Mn₃Se₄Tl₂ in Fmmm, orthorhombic by PBEsol (remark: not the ground state) => volume 21.5 Å^3/atom
Co₄Ga₂MgTa in P4/mmm, tetragonal by PBEsol => volume 12.4 Å^3/atom
AlGaIn₂Ni₁₂ in I4/mmm, tetragonal by SevenNet-l3i5 (machine-learned potential) => volume 12.2 Å^3/atom
Hg₂PbTe₄Zn in R3m, rhombohedral by HSE06 => volume 36.4 Å^3/atom
Ga₂MgO₄ in R3m, rhombohedral by HSE06 => volume 10.3 Å^3/atom
AsMg₂O₆Y in R3, rhombohedral by LDA => volume 10.6 Å^3/atom
BaO₃Pd in P6₃/mmc, hexagonal by r2SCAN => volume 14.8 Å^3/atom
TaTi₆Zr in Amm2, orthorhombic by PBEsol => volume 17.5 Å^3/atom
Mn₃Sb₈Y₅ in R3̄m, rhombohedral by r2SCAN => volume 27.5 Å^3/atom
As₂CeK₃S₈ in P2₁/c, monoclinic by PBEsol => volume 27.4 Å^3/atom
PdTe in P6₃mc, hexagonal by optB88-vdW => volume 28.0 Å^3/atom [experiment: PdTe (P63/mmc): volume = 21.17 Å³/atom (diffraction)]
rosiaite-type O₆PbSb₂ by MS2 => volume 14.6 Å^3/atom [experiment: volume = 14.49 Å³/atom (diffraction)]
AsGeSc₄Te₂ in P2/m, monoclinic by vdW-DF-cx => volume 22.5 Å^3/atom
Au₃Mg in I4/mmm, tetragonal by OFR2 => volume 16.9 Å^3/atom [experiment: Au3Mg (Cmcm): volume = 16.92 Å³/atom (diffraction)]
CoMn in P3m1, trigonal, +1.2% equibiaxial strain in (101̄0) by PBEsol => volume 10.3 Å^3/atom
H5NCl2 in Imm2 by vdW-DF2 => volume 14.4 Å^3/atom
Au₅In₂Sn₂ in P3̄m1, trigonal, at 1 gigapascals by PBEsol => volume 21.0 Å^3/atom
AsIn₆Sb₅ in Pmm2, orthorhombic by r2SCAN => volume 34.1 Å^3/atom
Au₃C₆IrKN₆ in P312, trigonal by r2SCAN => volume 18.2 Å^3/atom
PbTiO3 in R-3c by PBEsol => volume 12.1 Å^3/atom [experiment: PbTiO3 (P4mm): volume = 12.62 Å³/atom (298 K, diffraction)]
OsCl4 in Cmmm, -1% biaxial strain in the (001) plane by rev-vdW-DF2 => volume 22.8 Å^3/atom
BaF2 in P4/nmm by PET-OMAD-S (machine-learned potential) => volume 17.8 Å^3/atom [experiment: BaF2 (Fm-3m): volume = 19.86 Å³/atom (diffraction)]
CaCl₄K₂ in I4/mmm, tetragonal by TPSS => volume 33.2 Å^3/atom
La2PtAs2 in P63/mmc, +1.5% biaxial strain in the (0001) plane by PET-OMAD-S (machine-learned potential) => volume 24.8 Å^3/atom